Formula & Space group & Case & Theory & Mean atomic volume [Å^3/atom] & observed \\
\hline
BaCa2Bi2 & P-3m1, #164 & - & GGA-PBEsol & 39.4 & - \\
FeCo5Te6 & R-3 & - & GGA-PBEsol & 16.7 & - \\
BaLa2TiO6 & C2/m, #12 & - & r²SCAN & 15.5 & - \\
ZrTiNb2N4 & Pmmm, #47 & - & SevenNet-l3i5 (machine-learned potential) & 10.9 & - \\
BaCuSn2 & R-3m, #166 & - & GGA-PBEsol & 27.0 & - \\
K2BrCl & P-6m2, #187 & - & r²SCAN & 41.9 & - \\
ScInAlN3 & P3m1, #156 & -1% biaxial strain parallel to (0001) & r²SCAN+rVV10 & 10.6 & - \\
In3Al4SbAs6 & Cm, #8 & - & SevenNet-l3i5 (machine-learned potential) & 27.0 & - \\
Li2ScGaTe4 & I-4, #82 & - & vdW-DF3-opt1 & 31.2 & - \\
HfRhCuSn & F-43m, #216 & - & GGA-PBEsol & 16.2 & - \\
LaMgNi2Ga2 & P-3m1, #164 & at p = 9 GPa & r²SCAN+rVV10 & 16.4 & - \\
zinc-blende BeO & - & - & SCAN+rVV10 & 6.8 & BeO (P63mc): volume = 6.90 Å³/atom (diffraction) \\